As measured, CsBiF6 (R-3) has a volume of 18.78 Å³/atom (diffraction). Within r2SCAN, CsBiF6 (space group R-3) is found to have an atomic volume of 18.8 Å³/atom. YIrSi (space group Pnma, orthorhombic) was studied in LDA, where its atomic volume equals 17.1 Å³/atom.